SnGe in #166, -1.5% equibiaxial strain in (112̄0) by r2SCAN → mean atomic volume 29 Å3/atom
NbZrHf₂O₈ in #25, +1.6% equibiaxial strain in (001) by LDA → theoretical band gap 0.0 eV
Al₂Ni₂CoTi in #156, +1% equibiaxial strain in (0001) by EAM (force field) → mean atomic volume 14 Å3/atom
Ga₂Co₆Mn₃Si in #139, +1% equibiaxial strain in (001) by MACE-MPA-0 (machine-learned potential) → strain-induced change in total energy 1.531 meV per atom, ⟨σ∥⟩ (tension positive) 2.138 GPa
WS2, sheet, +1.5% biaxial strain in its plane by MACE-MPA-0 (machine-learned potential) → strain-induced change in total energy 6.592 meV per atom, average in-plane stress σ2D (+ tensile, − compressive) 2.309 N/m
WZ GaAs, -2% equibiaxial strain in (101̄0) by MACE-MPA-0 (machine-learned potential) → lowest zone-centre optic mode frequency (negative when imaginary) 64.32 cm⁻¹
Mo₂W₃ in #12, sheared by +3% between the [001] and [010] axes by PET-MAD-S 1.6 (machine-learned potential) → strain-induced change in total energy 4.832 meV per atom, shear stress 3.291 GPa
W₄S₅Se₃ in #8, Cm chemical order, 25% hetero-pairs by LDA → theoretical band gap 0.7 eV
ST12 Ge, under uniaxial strain of +2.4% in the [110] direction by PBEsol → strain-induced change in total energy 3.735 meV per atom, axial stress under uniaxial loading (tensile positive) 2.437 GPa
Ni₄FeYSe₈ in #216, external pressure of 4.5 GPa by PBE (remark: doubtful) → spin polarization near the Fermi level 25.45 %
AlGaNAs in #25 by PBEsol → mean atomic volume 16 Å3/atom
Sr3Co4Sb4 in Fmm2 by PBE → largest atomic spin magnetic moment 0.860 μ_B
In₂Al₇Ni₆ in #146, under uniaxial strain of -2.4% in the [11̄00] direction by PBE → electronic density of states near the Fermi level (within about 0.4 eV) 0.296 states/eV per atom, strain-induced change in total energy 4.809 meV per atom, axial stress under uniaxial loading (tensile positive) -4.183 GPa
β-GaN by Tersoff (force field) → energy relative to wurtzite 0.00 meV per atom
Nb₂O₅ in #10 by PBEsol → mean atomic volume 14 Å3/atom; vs experimental value: Nb2O5 (C2/c): volume = 11.91 Å³/atom (diffraction)
ZrS₂ in #141 by GFN1-xTB (tight binding) → theoretical band gap 0.9 eV; vs experimental value: ZrS2 (1T octahedral layered, P-3m1): band gap = 1.68 eV
NbS₂, 2D sheet, +3% in-plane biaxial strain by r2SCAN → electronic density of states near the Fermi level (within about 0.2 eV) 0.648 states/eV per atom
Sc4InN5 in R-3m, -1% uniaxial strain along [11-20] by PET-OMAD-S (machine-learned potential) → strain-induced change in total energy 1.264 meV per atom, axial stress under uniaxial loading (tensile positive) -3.587 GPa
BeBr₂ in #152 by GW (G₀W₀@PBE) → theoretical min. direct gap 7.377 eV
AlCrHfC in #186 by PBE → electronic density of states near the Fermi level (within about 0.2 eV) 0.484 states/eV per atom, spin polarization near the Fermi level -9.42 %, largest atomic spin magnetic moment 0.992 μ_B
NiCo₃Si₈ in #65, -1.6% equibiaxial strain in (001) by PBEsol → lattice parameter a 7.398 Å, b-axis lattice constant 10.48 Å, unit-cell edge length c 3.811 Å, ρ 5.170 g/cm3, average nearest-neighbor distance ⟨dNN⟩ 2.271 Å, shortest center-to-vertex distance in the Ni coordination polyhedron 2.305 Å
Si₂GeO₆ in #21, under uniaxial strain of +1.6% in the [100] direction by PBE+D3 → strain-induced change in total energy 1.207 meV per atom, axial stress under uniaxial loading (tensile positive) 1.678 GPa
PbV2O4 in Cmmm by PBE+U → largest atomic spin magnetic moment 1.900 μ_B
Cd2SSe in P3m1 by PBE → mean atomic volume 28 Å3/atom